{"compound": "AuAgN₄Te₂", "space_group": "P1̄", "method": "HSE06+D3", "unit cell dimension a [Å]": 4.052, "cell length b [Å]": 6.487, "cell parameter along the c axis [Å]": 8.671, "density [g/cm³]": 4.548, "mean nearest-neighbour (NN) spacing [Å]": 1.848, "shortest Te nearest-neighbour distance [Å]": 2.564}
{"compound": "rhombohedral CuScO₂", "system": "-0.8% uniaxial strain along [1-100]", "observed": "unstrained CuScO2 (R-3m): volume 12.75 Å³/atom (diffraction)", "method": "DFT-PBEsol", "cell volume per atom [Å^3/atom]": 12}
{"compound": "TaYAs", "space_group": "I4/mmm", "method": "DFT-HSE06", "isotropic shear modulus μ (Hill approximation) [GPa]": 73.14, "aggregate Young's modulus Y (VRH) [GPa]": 184.3, "stiffness matrix element C11 [GPa]": 191.6, "stiffness matrix element C12 [GPa]": 135.1, "stiffness matrix element C13 [GPa]": 67.31, "stiffness matrix element C33 [GPa]": 230.7}
{"compound": "AlCo₇", "space_group": "Fm3̄m", "method": "DFT-r2SCAN", "density [g/cm³]": 8.207, "mean nearest-neighbour (NN) spacing [Å]": 2.505, "unit cell dimension a [Å]": 7.085, "average distance from the Co site to its 12 nearest neighbors [Å]": 2.505}
{"compound": "Ru₂B", "space_group": "Pnnm", "method": "PET-MAD-S 1.6 (machine-learned potential)", "maximum phonon frequency at Γ (simulation cell) [cm^-1]": 653.3}
{"compound": "W₃Nb₂C₂N₃", "space_group": "P3m1", "method": "PET-OMAD-S (machine-learned potential)", "bulk modulus B [GPa]": 334}
{"compound": "ordered Ga₀.₂₅Al₀.₇₅Sb₀.₇₅As₀.₂₅", "space_group": "Pmm2", "method": "DFT (LDA)", "reciprocal of the direction-averaged inverse hole effective mass [m_e]": 0.150, "energy relative to the composition-weighted average of GaAl₃As₄ and GaAl₃Sb₄ in their Pmm2 forms [meV/atom]": 26.16}
{"compound": "NiAs-type baria", "space_group": "P6₃/mmc", "method": "PET-OMat-S (machine-learned potential)", "cell volume per atom [Å^3/atom]": 21}
{"compound": "low cristobalite (silicon(IV) oxide)", "observed": "shear modulus 39.1 GPa (Hill average of Brillouin-scattering elastic constants), Young's modulus 65 GPa (low cristobalite, 296 K), C11 59.4 GPa (Brillouin scattering), C12 3.8 GPa (Brillouin scattering), C13 -4.4 GPa (single crystal, Brillouin scattering), C33 42.4 GPa (single crystal, Brillouin scattering)", "method": "PET-OMAD-S (machine-learned potential)", "isotropic shear modulus μ (Hill approximation) [GPa]": 37.49, "aggregate Young's modulus Y (VRH) [GPa]": 53.56, "stiffness matrix element C11 [GPa]": 48.72, "stiffness matrix element C12 [GPa]": 2.48, "stiffness matrix element C13 [GPa]": -9.20, "stiffness matrix element C33 [GPa]": 39.30}
{"compound": "ZrHfCN", "space_group": "Pmm2", "method": "DFT-PBEsol", "ρ(300 K) [μΩ cm]": 32}
{"compound": "c-boron nitride", "observed": "a = 3.616 Å (c-BN, 298 K, X-ray structural analysis), density 3.48 g/cm³ (cubic, theoretical full density)", "method": "DFT-r2SCAN", "unit cell dimension a [Å]": 3.610, "density [g/cm³]": 3.505, "mean nearest-neighbour (NN) spacing [Å]": 1.563, "shortest B nearest-neighbour distance [Å]": 1.563, "maximum first-shell B–neighbour separation r_max [Å]": 1.563}
{"compound": "Mg5Se4Te", "space_group": "R3m", "method": "DFT-PBEsol", "cell volume per atom [Å^3/atom]": 27}
{"compound": "In3GaPSb3", "space_group": "Pm", "method": "DFT-PBEsol", "bulk modulus B [GPa]": 48}
{"compound": "BaCaNb2B8", "space_group": "Immm", "method": "r²SCAN+SOC", "cell volume per atom [Å^3/atom]": 11}
{"compound": "pilsenite (Bi₄Te₃)", "system": "at 1.5 GPa", "observed": "Bi4Te3 (R-3m): highest zone-centre phonon 132.2 cm⁻¹ (film, 50 nm, Raman)", "method": "rVV10", "remark": "without LO-TO splitting", "highest optical phonon frequency at Γ [cm^-1]": 130}
{"compound": "NbAg₃Se₃Te", "space_group": "R3m", "method": "WC", "reciprocal of the direction-averaged inverse hole effective mass [m_e]": 0.596}
{"compound": "Ca₂N₂Se", "space_group": "C2/c", "method": "DFT-r2SCAN", "remark": "doubtful: two programs disagree under PBEsol", "cell volume per atom [Å^3/atom]": 19}
{"compound": "SnGaTi₄", "space_group": "P6̄m2", "system": "-4.5% biaxial strain in the (11-20) plane", "method": "DFT-r2SCAN", "remark": "without LO-TO splitting", "highest optical phonon frequency at Γ [cm^-1]": 366}
{"compound": "RhCa₂Si", "space_group": "Amm2", "method": "PET-OMAD-S (machine-learned potential)", "cell volume per atom [Å^3/atom]": 23}
{"compound": "CaMgAgAlS4", "space_group": "I-4", "method": "DFT-HSE06", "calculated band gap E_g [eV]": 3.2}
{"compound": "Zn₂SrGeSi", "space_group": "I4mm", "method": "DFT-r2SCAN", "cell volume per atom [Å^3/atom]": 20}
{"compound": "ordered HgBr₁.₅I₀.₅", "space_group": "Cm", "system": "at 1 GPa", "method": "DFT (LDA)", "remark": "doubtful: it relaxed to a cell whose proportions differ from the given one's by over 8%", "lowest optical-branch frequency at the BZ center (negative for an imaginary mode) [cm^-1]": 21.98}
{"compound": "PbSn₂Si", "space_group": "I4̄2d", "system": "+2% uniaxial strain along [110]", "method": "DFT-r2SCAN", "DOS within ~0.2 eV of E_F [states/eV per atom]": 0.051, "elastic strain energy [meV/atom]": 2.645, "uniaxial normal stress (compression negative) [GPa]": 1.301}
{"compound": "GaNiMo", "space_group": "I4mm", "method": "DFT-HSE06", "calculated band gap E_g [eV]": 0.0}
{"compound": "Hf5Zn", "space_group": "P-62m", "method": "DFT-r2SCAN", "cell volume per atom [Å^3/atom]": 21}
{"compound": "1T-manganese diselenide", "method": "PBEsol+DMFT", "maximum PM-phase persistent d-shell moment [Bohr magnetons]": 3.413, "max. d-shell μ_inst [Bohr magnetons]": 3.624}
{"compound": "In₅AuY", "space_group": "P4/mmm", "method": "vdW-DF3-opt2", "cell volume per atom [Å^3/atom]": 24}
{"compound": "langasite-type Ca₃Ga₃Si₂TaO₁₄", "observed": "static permittivity 16.29 (in the basal plane, 295 K, free)", "method": "DFT-r2SCAN", "ε(0)": 24}
{"compound": "ScTlTe₂", "space_group": "R3m", "method": "r²SCAN+rVV10", "cell volume per atom [Å^3/atom]": 31}
{"compound": "ordered In₀.₄Al₀.₆P₀.₄Sb₀.₆", "space_group": "R3m", "method": "AM05", "remark": "doubtful: it includes the strain energy of another functional's geometry", "formation energy [eV per atom]": -0.1}
{"compound": "CdNaPTe₄", "space_group": "I4̄", "method": "DFT-PBEsol", "cell volume per atom [Å^3/atom]": 36}
{"compound": "Sn₂Pd₂Sr", "space_group": "I4/mmm", "method": "DFT-r2SCAN", "product of resistivity and electron mean free path along the c direction [10⁻¹⁶ Ω m²]": 13.59}